[GGA-PBEsol] PdS [P63/mmc], -2% biaxial strain in the (0001) plane: wavenumber of the lowest-lying optical phonon at the Brillouin zone centre (negative if imaginary) = 100.1 cm⁻¹
[HSE] HgSnBi [I4mm] (remark: doubtful: it includes the strain energy of another functional's geometry): formation energy = 0.15 eV per atom
[PET-OMat-S (machine-learned potential)] Co2Pd8Ga [C2/m]: average volume per atom = 14.5 Å³ per atom
[MS2] ZrTiFe2Ir2Ga2 [I222] (remark: doubtful: it includes the strain energy of another functional's geometry): formation energy = -0.58 eV per atom
[GGA-PBEsol] EuCoGe3 [I4mm]: unit-cell parameter a = 4.242 Å, unit-cell edge length c = 9.765 Å, density ρ = 8.105 g/cm^3, mean nearest-neighbour (NN) spacing = 2.435 Å [experimental value: a = 4.319, c = 9.885 Å (BaNiSn3-type tetragonal, single crystal, x-ray diffraction)]
[GGA-PBEsol] Mg2CdZnS4 [Cm], Cm order: conduction-band effective mass = 0.19 m_0
[PBEsol+SOC] MnPt2Al [Cmmm] (remark: not the ground state): D(E) averaged from about 0.2 eV below to about 0.2 eV above EF = 0.452 states/eV per atom, max. atomic spin moment ms = 3.593 μ_B, max. abs. orbital moment on a single atom = 0.024 μ_B
[EAM (force field)] TiNi2Pt [P4/mmm] (remark: doubtful: it relaxed to a cell whose proportions differ from the given one's by over 8%): average volume per atom = 13.2 Å³ per atom
[GGA-PBEsol] Ta2Co3Ag2 [R3m]: formation energy = 0.34 eV per atom
[GGA-PBEsol] Pd6NiBi [P4/mmm], -1% uniaxial strain along [001]: D(E) averaged from about 0.2 eV below to about 0.2 eV above EF = 1.422 states/eV per atom, DOS spin polarization near EF = -40.99 %, max. atomic spin moment ms = 0.676 μ_B, magnetocrystalline anisotropy energy E_MCA (positive favors an easy axis) = -0.069 meV per atom, magnetocrystalline anisotropy constant K (K > 0 for an easy axis) = -0.729 MJ/m³, local orbital moment on the most magnetic species = 0.090 μ_B
[PBE0] Zn8S5Se2Te [P3m1], +1.5% biaxial strain in the (0001) plane: photon energy at which the absorption coefficient reaches 10 μm⁻¹ = 4.425 eV, power reflection coefficient at 589 nm = 17.11 %, optical constant n at 589 nm = 2.411, extinction coefficient at 589 nm = 0.012, optical constant n at 193 nm = 3.037, extinction coefficient at 193 nm = 1.308
[r²SCAN] CsCl-type CoGa, -0.75% biaxial strain in the (111) plane: average volume per atom = 11.4 Å³ per atom [experimental value: unstrained CoGa (Pm-3m): volume = 11.98 Å³/atom (diffraction)]
[HSE] Ag2GeS3 [Cmc21], -1.2% uniaxial strain along [010]: average volume per atom = 22.5 Å³ per atom [experimental value: unstrained Ag2GeS3 (Cmc21): volume = 22.06 Å³/atom (diffraction)]
[RPA@r²SCAN] W2CrRuN4 [P3m1]: formation energy = -0.09 eV per atom
[rev-vdW-DF2] NiPS3 [C2/m], +1% uniaxial strain along [100]: hole eff. mass (directional harmonic avg.) = 0.757 m_0, max. atomic spin moment ms = 1.042 μ_B, E_strained − E_unstrained = 0.682 meV per atom, axial stress under uniaxial loading (tensile positive) = 1.310 GPa [experimental value: unstrained NiPS3 (monoclinic layered honeycomb, C2/m): ordered moment = 1.05 μB (for Ni, quoted from earlier experiment)]
[CHGNet 0.3.0 (machine-learned potential)] CeRh3B [Pm-3m]: shear modulus (VRH average) = 23.41 GPa, Hill-averaged Young's modulus = 67.67 GPa, C11 = 271.2 GPa, C12 = 172.1 GPa, C44 = 13.42 GPa, Poisson's ratio (Voigt–Reuss–Hill average) = 0.445
[LDA] UO2F2 [R-3m]: calculated min. direct gap = 2.206 eV
[PBEsol+DMFT] CoTi2Cu2 [P-3m1]: largest long-lived d-shell local moment in the paramagnetic state = 0.354 μ_B, largest instantaneous d-electron local moment = 1.658 μ_B, quasiparticle mass enhancement factor m*/mb = 1.367
[r²SCAN] YTeCl, 2D sheet: average in-plane Young's modulus of the sheet = 35.02 N/m
[r²SCAN+rVV10] Mn4PdPtNi4 [P4/m] (remark: without LO-TO splitting): highest optical phonon frequency at Γ = 287 cm⁻¹
[SCAN] CaYPd4Si2P2 [P4mm]: D(E) averaged from about 0.2 eV below to about 0.2 eV above EF = 0.376 states/eV per atom
[r²SCAN] AlWTiHf2N5 [Imm2]: unit-cell parameter a = 3.031 Å, b = 4.362 Å, unit-cell edge length c = 15.53 Å, density ρ = 11.09 g/cm^3, mean nearest-neighbour (NN) spacing = 2.117 Å, smallest first-neighbour distance of hafnium = 2.148 Å
[LDA+U] MnGeCl4 [C2/m]: magnetic moment per atom = 0.83 Bohr magnetons per atom
[rVV10] C6H4Br2O2S [Pc], -2% biaxial strain in the (001) plane: E_strained − E_unstrained = 0.866 meV per atom, avg. in-plane stress (+ = tension) = -0.555 GPa
[WC] cubic perovskite BaPbO3 (remark: doubtful: it includes the strain energy of another functional's geometry): formation energy = -1.70 eV per atom
[r²SCAN] Ag2CuPTe4 [I-4]: average volume per atom = 28.7 Å³ per atom
[GLLB-SC] C3H9ClPb [P2_1/m], at 4 GPa: conduction-band effective mass = 0.77 m_0
[GGA-PBEsol] BaAl2ZrO6 [R32]: hole eff. mass (directional harmonic avg.) = 1.027 m_0
[MS2] Sn2GeSi5 [P1] (remark: doubtful: it includes the strain energy of another functional's geometry): formation energy = 0.15 eV per atom
[SCAN] Hf3SnO8 [P-4m2]: conduction-band effective mass = 0.46 m_0
[SevenNet-0 (machine-learned potential)] Cr4NiGaC2 [P-6m2] (remark: without LO-TO splitting): highest optical phonon frequency at Γ = 606 cm⁻¹
[RS-DDH] RbBrCl2 [R-3m], +1% biaxial strain in the (0001) plane: calculated min. direct gap = 5.348 eV